DFT results

We ran PBE+U on Ni5Mn2Sr2F18 (P-1, No. 2) and found that its a-axis lattice constant is 6.880 angstrom, its unit-cell edge length b is 7.357 angstrom and its c-axis length is 7.652 angstrom.

When Zn2SSe (Ima2, No. 46) is calculated with HSE06@PBE, the computed band gap Eg is 2.68 eV.

Experimentally, unstrained K3Bi (hexagonal, P63/mmc) has a density of 2.98 g/cm³ (calculated (X-ray) density). When cubic potassium bismuthide (-1% uniaxial strain along [110]) is calculated with r2SCAN meta-GGA, the density ρ is 3.412 g cm⁻³, the mean nearest-neighbour distance is 3.714 angstrom, the distance from bismuth to the closest atom in its first coordination shell is 3.714 angstrom, the longest Bi bond length in the first coordination shell is 3.731 angstrom and the average transverse strain is 0.299 %.

Measurements on GaTe0.5Se0.5 (alloy, monoclinic, C2/m) find a band gap of 1.8 eV (nanostructure, photoluminescence). When Ga2TeSe (R3m, No. 160) (+1% biaxial strain in the (0001) plane) is calculated with HSE06@PBE, the computed lowest direct bandgap is 0.298 eV.

We ran DFT-LDA on AlGa2NAs2 (I-4m2, No. 119) (remark: without LO-TO splitting) and found that its ω_max(Γ) is 470 cm⁻¹.

In experiments on unstrained IrMo (Pmma), the volume is 14.64 Å³/atom (diffraction). When IrMo (R-3m, No. 166) (+4.5% biaxial strain in the (0001) plane) is calculated with DFT (PBE), the volume is 16.0 Å³ per atom.

We ran PET-OMat-S (machine-learned potential) on CdB2CGe (Pmn2_1, No. 31) and found that its volume is 14.2 Å³ per atom.

When CsPbBr2Cl (P4/mmm) (-0.8% biaxial strain in the (100) plane) is calculated with r2SCAN meta-GGA, the electron band mass is 0.23 m₀.

We ran DFT (PBEsol) on AlGaP2 (P-4m2, No. 115) and found that its lowest optical phonon frequency at Γ (imaginary shown as negative) is 116.9 cm⁻¹.

We ran r2SCAN meta-GGA on Cs2WI6 (Fm-3m) and found that its volume is 42.8 Å³ per atom.

When L11 CuNi (R-3m, No. 166) (+2% biaxial strain in the (0001) plane, other dimensions held) is calculated with EAM (force field), the energy difference ΔE with respect to the unstrained lattice is 9.937 meV atom⁻¹ and the average in-plane stress (σxx + σyy)/2 (tensile > 0) is 6.615 GPa.

When Ga3InSe4 (P3m1, No. 156) is calculated with r2SCAN+D3(BJ), the formation energy is -0.66 eV atom⁻¹.

When NaLaHf2O6 (I-42m) (-1% uniaxial strain along [001]) is calculated with DFT (PBEsol), the a-axis lattice constant is 5.648 angstrom, the c-axis length is 8.154 angstrom, the density ρ is 7.851 g cm⁻³, the mean nearest-neighbour distance is 2.146 angstrom, the distance from oxygen to the closest atom in its first coordination shell is 2.039 angstrom and the longest O bond length in the first coordination shell is 2.066 angstrom.

When a two-dimensional crystal of SnBa3O4 is calculated with PBE+rVV10L, the computed lowest direct bandgap is 1.527 eV.

When ZrCu (Cmcm, No. 63) (+3% uniaxial strain along [001], other dimensions held) is calculated with DFT (PBEsol), the mean nearest-neighbour distance is 2.669 angstrom, the distance from zirconium to the closest atom in its first coordination shell is 2.765 angstrom and the longest Zr bond length in the first coordination shell is 3.353 angstrom.

When V9FeO15F5 (Amm2) is calculated with r2SCAN meta-GGA, the magnetic moment is 0.60 Bohr magnetons per atom.

When Sc3BTl (Pm-3m, No. 221) is calculated with DFT-LDA, the computed band gap Eg is 0.00 eV.

When NbZrTi2Si4 (Pm) is calculated with PW91, the computed band gap Eg is 0.00 eV.

When MoCrN2 (P3m1, No. 156) (-0.5% biaxial strain in the (0001) plane) is calculated with DFT (PBEsol), the relative change in the (0001) interplanar spacing is 0.255 %.

We ran DFT (PBEsol) on NbVLi2O6 (R-3, No. 148) and found that its lowest optical phonon frequency at Γ (imaginary shown as negative) is -324.3 cm⁻¹.

We ran PBE+D3(BJ) on AuGaCl4 (C2/m) (remark: doubtful) and found that its harmonic mean of the directional hole effective masses is 3.266 m₀.

When AlCoBi2O6 (Pmm2, No. 25) is calculated with rev-vdW-DF2 (remark: not the ground state), the computed band gap Eg is 0.17 eV.

We ran DFT (PBEsol) on LiPt2Fe (P4/mmm, No. 123) (on the lattice of FePt2Ni) and found that its Drude plasma energy ħω_p along the c axis is 5.926 eV, its mean ρ0 × λ over crystal directions is 8.810 10⁻¹⁶ Ω m², its ρλ perpendicular to the c-axis is 9.238 10⁻¹⁶ Ω m² and its product of resistivity and electron mean free path along the c direction is 8.063 10⁻¹⁶ Ω m².

When CsO3Cl (R3m) is measured, the volume is 19.67 Å³/atom (298 K, diffraction). We ran PET-OMAD-S+D3(BJ) (machine-learned potential) on CsO3Cl (Pmn2_1, No. 31) and found that its volume is 18.2 Å³ per atom.